Crystal; Symmetry; System; observed; Theory; Remark; Calculated band gap [eV]
La2AlTe; #123; -; -; HISS; -; 0.00
Nd2AuZnSi2; #187; at 6 GPa; -; DFT (PBEsol); -; 0.00
K2RbBiF6; #146; (11-20) plane strained biaxially by +1%; -; hybrid DFT (HSE06); -; 6.25
TaVCu6Zn4; #139; shear strain of +3.6% between the [110] and [001] directions; -; DFT (r2SCAN); -; 0.00
NbRhGe; #216; [110] axis strained uniaxially by +1.5%; -; rSCAN; -; 0.79
Ru2Pt; P63/mmc; -; -; WC; -; 0.00
Ga3NPAs; #156; at 15 GPa; -; DFT (r2SCAN); -; 0.00
LuBiO3; #148; at 2 GPa; -; PBE0; -; 4.32
LiTcCl6; #12; -; -; hybrid DFT (HSE06); doubtful; 0.68
ordered ZnSe0.5Te0.5; #166; lattice fixed to that of Sn2SeTe; unstrained ZnSe0.5Te0.5 (alloy, F-43m): band gap 2.12 eV; hybrid DFT (HSE06); -; 0.00
TaGeAs; P3212; -; -; hybrid DFT (HSE06); -; 0.00
RbMgAgTe2; I-4m2; -1% uniaxial strain along [001]; -; GW (G₀W₀@HSE06); -; 2.84
Si7C; #115; (110) plane strained biaxially by -2.4%; -; DFT (PBEsol); -; 0.00
ZnAl2O4 spinel; #227; (110) plane strained biaxially by -3%; -; DFT (PBEsol); -; 4.01
InGa2Al3As4BiSb; #8; -; -; r2SCAN0; -; 1.41
SrYCd4; #119; lattice fixed to that of SrYGa4; -; hybrid DFT (HSE06); -; 0.00
CdSn2I6; #12; [100] axis strained uniaxially by -0.5%; -; r2SCAN+SOC; -; 1.74
Ti3NiN; #63; -; -; optPBE-vdW; -; 0.00
CaHfO3; #148; -; -; DD-RSH-CAM; -; 8.12
ordered CdSe0.2Te0.8; #82; -; CdSe0.2Te0.8 (alloy, F-43m): band gap 1.43 eV (photoluminescence); GW (G₀W₀@r2SCAN); -; 1.52
In2STe2; #44; -; -; hybrid DFT (HSE06); -; 1.91
ordered Ta0.5Nb0.5W; #225; -; -; rSCAN; -; 0.00
FeBi2; I4/mcm; -; -; PBEsol+DMFT; -; 0.00
ordered CdSn0.5Si0.5P2; #82; (110) plane strained biaxially by +2.4%; -; hybrid DFT (HSE06); -; 1.66